the study of a defect (r2SCAN, against HSE06's band edges) predicts that N on O's site in SnTa2O6 [Pnma] has a defect's formation energy in mid-gap, under the growth that favours it of 1.60 eV. r2SCAN gives OsSc₂ [Pnma] a net moment of 0.0 μB per atom. HSE06+D3 gives Sb2Se3 [R-3m] an energy of formation of -0.3 eV per atom. In the lab, Sb2Se3 (Pnma) shows a formation enthalpy of -128.7 kJ/mol, or -0.26678 eV/atom (298.15 K). r2SCAN+U predicts that V₇Nb₇AlAsO₃₂ [P1] has a shear modulus of 104 GPa and a Young's modulus of 271 GPa. r2SCAN gives RhBaSb [P2₁3] a shear modulus of 19 GPa and a Young's modulus of 51 GPa. HSE06 gives WSeS [P3̄m1] a calculated least direct gap of 2.11 eV and a calculated band gap with spin-orbit coupling of 1.33 eV. In the lab, WSeS (P3m1) shows an optical gap of 1.9 eV (film, 1 layer, 0 K, photoluminescence). In the lab, WSeS (alloy, P63/mmc) shows an optical gap of 1.77 eV (1 layer, micro-photoluminescence peak). r2SCAN predicts that InTi₂N MAX phase (101̄1) has a surface energy of 1.7 J/m². r2SCAN predicts that GaTiO3F [P4/m] has a calculated band gap of 3.5 eV. r2SCAN predicts that Au₅Os₄Re₅Hf₁₂ [C2/m] has an energy of formation of -0.3 eV per atom. r2SCAN+rVV10 predicts that a neutral vacancy on the Ag sublattice in Ta₂Ag₃Cs₆SbTe₁₂ [Cc] (Ag-rich) has a defect formation energy of 0.7 eV. evGW0 gives Be2GeSiN4 [Pmn21] a calculated band gap of 6.7 eV. HSE06+D3 gives marshite (CuI) an energy of formation of -0.3 eV per atom. Experimentally, it has a formation enthalpy of -67.8 kJ/mol (marshite, 298 K). r2SCAN gives Mo₄Nb₂Hf₂₆C₁₉N₁₃ [P4/mmm] a net moment of 0.0 μB per atom. r2SCAN predicts that Zr₃₂N₄₃ [Cm] has a density of 5.84 g/cm³, an energy above competing phases of 36 meV/atom, a cohesive energy of 6.94 eV/atom and a states at Fermi level of 0.05 per eV per atom. r2SCAN gives Sn₄ZnPt₅Pd₄Sc₅ [Imm2] a net moment of 0.0 μB per atom. LDA predicts that Al₈BeMg₅Si₆C₁₅ [Cmcm] has an energy of formation of -0.1 eV per atom. r2SCAN gives Ir₈Ag₈O₂₇ [Pm] an energy of formation of -0.6 eV per atom. r2SCAN with the RPA's correction gives a neutral vacancy on the N sublattice in HfScN₂ [R3̄m] an energy of a vacancy of N with the RPA's correction of 4.33 eV. HSE06 predicts that ordered In₁.₅Al₀.₅O₃ [Ia3̄] has a volume of 12 Å³ per atom. r2SCAN+rVV10 predicts that MoGa₈In₇Ag₁₆Te₁₆Se₁₆ [P2] has an energy of formation of -0.4 eV per atom. r2SCAN predicts that Ga₂Cu₃Pd [P3̄m1] has a bulk modulus of 151 GPa. r2SCAN gives an isolated Cu solute atom in MoNb₄Si₃ [I4/mcm] a heat of solution of Cu of 0.72 eV, a heat of solution of Cu at saturation of 0.91 eV, a change of volume by one atom of Cu of -2.5 Å³ and an excess of the heat at saturation over that from the element of 0.19 eV. r2SCAN+rVV10 predicts that the (001) surface of InGaI4 [Pnna] has an ionization potential of 6.1 eV. r2SCAN gives MoHf [Pm3̄m] a bulk modulus of 168 GPa. BEEF-vdW, with faces that a learned potential relaxed and DFT didn't gives GdInTeO6 [P321] a formation energy of a 5 nm particle, from slabs that a learned potential relaxed and DFT didn't of -1.789 eV per atom. r2SCAN+rVV10 predicts that ordered Mg₀.₅Hg₀.₅Te (011̄2) [R3̄m] has a work function of 5.2 eV. band alignment (HSE06, as a correction to r2SCAN+rVV10) gives ordered Mg₀.₅Cd₀.₅GeAs₂ (110) [I4̄] (against: TiO2) a barrier for electrons from rutile TiO2 by HSE06 at the most stable face of 0.73 eV, a barrier for holes from rutile TiO2 by HSE06 of -3.00 eV and a limiting barrier from rutile TiO2 by HSE06 of -3.00 eV. r2SCAN predicts that ZnBeTe2 [Pmn21] has a net moment of 0.0 μB per atom. r2SCAN+rVV10 predicts that K24Mg3InI32 [Fm-3m] has a net moment of 0.0 μB per atom. r2SCAN+rVV10 predicts that SnLa₂BaOS [P4/nmm] has a density of 5.60 g/cm³, an energy above competing phases of 26 meV/atom, a cohesive energy of 5.56 eV/atom and a states at Fermi level of 0.15 per eV per atom. r2SCAN+U gives MoO₂H [I4/m] an energy of formation of -1.5 eV per atom. r2SCAN predicts that Zr₂₆Ba₃Na₆N₃₉ [R3] has an energy of formation of -1.6 eV per atom.